Computed values

When cubic perovskite MgSnO3 is calculated with DFT-PBE, the enthalpy of formation is -1.48 eV atom⁻¹.

When zinc blende HgTe is calculated with DFT-PBEsol, the G_H is 14.01 GPa, the VRH-averaged elastic modulus E is 37.82 GPa, the elastic stiffness constant C11 is 52.31 GPa, the elastic stiffness constant C12 is 36.70 GPa, the elastic stiffness constant C44 is 20.71 GPa and the Hill-averaged Poisson ratio is 0.350. In experiments on HgTe (F-43m), the shear modulus is 14.6 GPa (290 K, Hill average from single-crystal stiffnesses), the Young's modulus is 39.4 GPa (290 K, Hill average from single-crystal stiffnesses), the C11 is 54.8 GPa (zincblende, 290 K), the C12 is 38.1 GPa (zincblende, 290 K), the C44 is 20.4 GPa (single crystal, 290 K) and the Poisson's ratio is 0.35 (290 K, Hill average from single-crystal stiffnesses).

When VO2Br (P4/mmm, no. 123) (at the lattice parameters of TaO2Br) is calculated with DFT-PBEsol, the density of states within about 0.2 eV of the Fermi energy is 0.354 states/eV per atom, the Fermi velocity averaged over the Fermi surface is 2.560 10⁵ m/s and the maximum atom-resolved spin moment is 0.000 μ_B.

When TiW (Cmmm, no. 65) (biaxial ε_∥ = -2%, (001) plane) is calculated with PET-OMat-S (machine-learned potential) (remark: without LO-TO splitting), the ω_max(Γ) is 221 cm^-1.

We ran DFT-PBEsol on ordered Mg0.25Cd0.75S (R3m, no. 160) (+2.4% uniaxial deformation along [0001]) and found that its average transverse strain is -0.728 %.

When CdZnSeS (Pmm2) (-2% biaxial strain in the (001) plane) is calculated with PBE+D4, the energy difference ΔE with respect to the unstrained lattice is 3.658 meV per atom and the direction-averaged in-plane stress σ_ip (positive for tension) is -1.234 GPa.

We ran DFT (LDA) on PbZnSe2 (R3m, no. 160) (at the lattice parameters of PbCdSe2) and found that its conduction-band effective mass is 0.24 m_e.

When Cu6ZnGe (P-6m2, no. 187) (biaxial ε_∥ = +1.6%, (0001) plane) is calculated with DFT-PBE, the density of states within about 0.2 eV of the Fermi energy is 0.320 states/eV per atom.

We ran rigid-ion Morse (force field) on Ba2CaSn3O9 (Cmmm, no. 65) and found that its lowest ω_opt(Γ) (< 0 if imaginary) is -45.61 cm^-1.

When LaBi2O4Cl (P4/mmm, no. 123) is calculated with BLYP, the theoretical E_g^dir is 1.661 eV. In the lab, LaBi2O4Cl (P21/c) shows a band gap of 2.79 eV (powder, optical absorption edge).

When ordered In0.5Al0.5Sb (P3m1, no. 156) (at the lattice parameters of GaAlSb2) is calculated with hybrid DFT (HSE06), the theoretical E_g^dir is 1.328 eV.

We ran PET-OMat-S (machine-learned potential) on Bi3SbS2Te4 (Cm, no. 8) (sheared by +3.38% between the [100] and [010] axes) (remark: doubtful: it relaxed to a cell whose proportions differ from the given one's by over 8%) and found that its energy difference ΔE with respect to the unstrained lattice is -0.025 meV per atom and its shearing stress (τ) is -0.019 GPa.

We ran DFT-PBEsol on Sr3Nb2S7 (C2/m) and found that its minimum distance from S to its nearest neighbors is 2.380 Å and its d_max from S to its first coordination shell is 2.463 Å.

When HfS2 (P63mc, no. 186) is calculated with DFT (LDA), the G_H is 26.36 GPa, the VRH-averaged elastic modulus E is 66.46 GPa, the relative energy (octahedral 1T polymorph taken as zero) is 7.68 meV per atom and the Hill-averaged Poisson ratio is 0.261.

When Cs2HgSe (Fm-3m, no. 225) is calculated with PET-OMAD-S+D3(BJ) (machine-learned potential), the longitudinal sound speed in the polycrystalline material is 2.293 km s⁻¹, the transverse sound velocity v_t of the polycrystalline aggregate is 1.232 km s⁻¹ and the elastic-constant Debye temperature T_D is 125.5 K.

We ran DFT-PBEsol on phenacite-type Ge3N4 (+1.2% uniaxial deformation along [1-100]) and found that its energy difference ΔE with respect to the unstrained lattice is 1.057 meV per atom and its uniaxial stress (tension positive) is 2.497 GPa.

We ran DFT-PBEsol on B3BiAsSb (P3m1, no. 156) and found that its lowest ω_opt(Γ) (< 0 if imaginary) is 69.52 cm^-1.

We ran DFT-PBEsol on a two-dimensional crystal of GeSe (under an in-plane biaxial strain of +0.8%) and found that its theoretical E_g^dir is 0.955 eV.

When Cu2CoSiS4 (I-42m, no. 121) is calculated with LAK, the magnetic moment is 0.00 Bohr magnetons per atom.

When a sheet of GeSSe (-1% biaxial strain in its plane) is calculated with HSE06+D3(BJ) (remark: doubtful), the CBM depth below vacuum is 5.60 eV.

When VSnS4 (P2/m, no. 10) is calculated with PBE+D3(BJ) (remark: not the ground state), the enthalpy of formation is -0.65 eV atom⁻¹.

We ran DFT-PBEsol on Al3As2Sb (Cm, no. 8) (biaxial ε_∥ = +3%, (001) plane) and found that its conduction-band effective mass is 0.38 m_e.

When ordered In0.5Al1.5O3 (Cm, no. 8) (+1% biaxial (001) strain at constant perpendicular cell length) is calculated with mBJ, the theoretical electronic band gap is 4.82 eV.

We ran PET-OMAD-S (machine-learned potential) on TaVMoP3 (P-6) (remark: without LO-TO splitting) and found that its ω_max(Γ) is 404 cm^-1.